| Compound | Symmetry | System | Method | Remark | Result | expt. |
|---|---|---|---|---|---|---|
| ScCu<sub>2</sub>GaO<sub>4</sub> | P312 | (0001) plane strained biaxially by +3% | PBEsol | - | volume 12 Å^3/atom | - |
| Bi<sub>3</sub>SbSTe<sub>5</sub> | P1 | applied [010]–[100] shear of +0.75% | r2SCAN+D3(BJ) | - | energy relative to the unstrained structure 0.143 meV/atom; τ 0.189 GPa | - |
| MgTiO<sub>3</sub> | C2/c | - | PW91 | doubtful | effective mass of electrons 4.61 m0 | - |
| hexagonal ErNi6Ge4 | P-6m2 | - | PBE | - | lattice parameter a 6.822 Å; cell parameter along the c axis 3.738 Å | - |
| Ga<sub>2</sub>AlInO<sub>6</sub> | R3 | under biaxial strain of -3% in the (0001) plane, other dimensions fixed | HSE06@PBE | - | calculated E<sub>g</sub> 4.6 eV | - |
| InGaSeTe | P-6m2 | at a pressure of 1 GPa | PBE+D3(BJ) | - | volume 29 Å^3/atom | - |
| wurtzite AlP | - | - | PBE | - | calculated E<sub>g</sub> 1.9 eV | AlP (zincblende, F-43m): band gap 2.41 eV (298 K, indirect) |
| TaPt<sub>2</sub>S<sub>6</sub> | C2/m | - | optB88-vdW | - | average DOS within approximately ±0.2 eV of the Fermi level 0.526 states/eV per atom | - |
| Cd<sub>2</sub>HgZn<sub>3</sub>Te<sub>6</sub> | P3m1 | P3m1 ordering, 10% unlike pairs | Stillinger-Weber (force field) | - | total energy minus that of the P3m1 configuration in which 20% of pairs are unlike 0.003 meV/atom | - |
| CaCd3Zn2S6 | P3m1 | - | PBEsol | - | formation energy from the elements -0.8 eV/atom | - |
| tetragonal BaTiO3 | P4mm | - | LDA | - | volume 12 Å^3/atom | volume 12.81 Å³/atom (298 K, diffraction) |
| PdNiSi<sub>2</sub> | Pmc2<sub>1</sub> | ε_[100] = -0.8%, uniaxial | PBEsol | doubtful | energy relative to the unstrained structure 0.311 meV/atom | - |
| Li<sub>2</sub>SrSnS<sub>4</sub> | I-42m | at a pressure of 3 GPa | PET-OMat-S (machine-learned potential) | - | volume 21 Å^3/atom | Li2SrSnS4 (I-42m) at ambient pressure: volume 21.94 Å³/atom (296 K, diffraction) |
| SnF2 | P42/mnm | - | PBE | doubtful | total-energy difference E − E_P41212 79.96 meV/atom | - |
| HfSnP<sub>2</sub>I<sub>2</sub> | Pm | (100) plane strained biaxially by -1% | PBE+D3(BJ) | - | calculated E<sub>g</sub> 0.0 eV | - |
| NbWTe4 | P-6m2 | +0.5% uniaxial strain along [1-100] | PBE | - | average DOS within approximately ±0.2 eV of the Fermi level 0.540 states/eV per atom | - |
| HfZrN<sub>2</sub> | P3m1 | - | r2SCAN | - | calculated E<sub>g</sub> 0.0 eV | - |
| Ti<sub>4</sub>Si<sub>3</sub>Ge | P2/m | - | PBE | - | average DOS within approximately ±0.2 eV of the Fermi level 0.535 states/eV per atom | - |
| PbSe | P63/mmc | - | r2SCAN | - | volume 36 Å^3/atom | PbSe (Fm-3m): volume 28.67 Å³/atom (298 K, diffraction) |
| Cu3Mn | Pmmm | +1.5% biaxial strain in the (001) plane | PET-OMat-S (machine-learned potential) | doubtful: it relaxed to a cell whose proportions differ from the given one's by over 8% | energy relative to the unstrained structure 2.746 meV/atom; direction-averaged in-plane stress σ<sub>ip</sub> (positive for tension) 2.381 GPa | - |
| SBr | Aea2 | - | rev-vdW-DF2 | - | effective mass of electrons 2.69 m0 | - |
| FeMn2F10 | Pc | - | r2SCAN | - | largest local spin magnetic moment μ<sub>spin</sub> 4.210 μB | - |
| Mg<sub>3</sub>SeTe<sub>2</sub> | P3m1 | - | RPBE | - | effective mass of electrons 0.21 m0 | - |
| SnBi<sub>2</sub>Se<sub>4</sub> | Fmmm | - | GFN1-xTB (tight binding) | - | volume 25 Å^3/atom | - |